## CoHf4Si (P4/mcc, no. 124)
r2SCAN results
remark: the magnetic order is undecided
highest magnetic moment on any atom: 0.24 Bohr magnetons
μ_0M_s: 0.00 T
absolute value of the spin polarization at EF: 0.00 %
energy of the lowest non-ferromagnetic order relative to the ferromagnetic state: -3 meV per magnetic atom

## Cr2O3 (Immm, no. 71)
r2SCAN+U results
highest magnetic moment on any atom: 2.43 Bohr magnetons
μ_0M_s: 0.00 T
energy of the lowest non-ferromagnetic order relative to the ferromagnetic state: -62 meV per magnetic atom
experimental value: Cr2O3 (corundum, R-3c): ordered moment = 2.8 μB (for Cr, neutron diffraction)

## cupromolybdite (Mo2Cu3O9)
r2SCAN+U results
highest magnetic moment on any atom: 0.73 Bohr magnetons
μ_0M_s: 0.00 T
energy of the lowest non-ferromagnetic order relative to the ferromagnetic state: -10 meV per magnetic atom
experimental value: ordered moment = 0.74 μB (for Cu, the largest of the copper sites' moments, at 1.6 K, by neutron diffraction, on a powder)

## VNbYCaO6 (Pc, no. 7)
r2SCAN+U results
highest magnetic moment on any atom: 2.09 Bohr magnetons
μ_0M_s: 0.00 T
energy of the lowest non-ferromagnetic order relative to the ferromagnetic state: -13 meV per magnetic atom

## Zn3MnO4 (Pmn21)
r2SCAN+U results
remark: the magnetic order is undecided
highest magnetic moment on any atom: 4.06 Bohr magnetons
μ_0M_s: 0.60 T
energy of the lowest non-ferromagnetic order relative to the ferromagnetic state: 0.0 meV per magnetic atom

## V3NiO8 (P1, no. 1)
r2SCAN+U results
remark: the magnetic order is undecided
highest magnetic moment on any atom: 1.66 Bohr magnetons
μ_0M_s: 0.26 T
energy of the lowest non-ferromagnetic order relative to the ferromagnetic state: 0.0 meV per magnetic atom

## TiPt2CuO7 (P-1, no. 2)
r2SCAN+U results
highest magnetic moment on any atom: 0.68 Bohr magnetons
μ_0M_s: 0.00 T
energy of the lowest non-ferromagnetic order relative to the ferromagnetic state: -0.9 meV per magnetic atom

## Ga3NiTa5 (P63/mcm, no. 193)
r2SCAN results
remark: the magnetic order is undecided
highest magnetic moment on any atom: 0.29 Bohr magnetons
μ_0M_s: 0.00 T
absolute value of the spin polarization at EF: 0.00 %
energy of the lowest non-ferromagnetic order relative to the ferromagnetic state: -3 meV per magnetic atom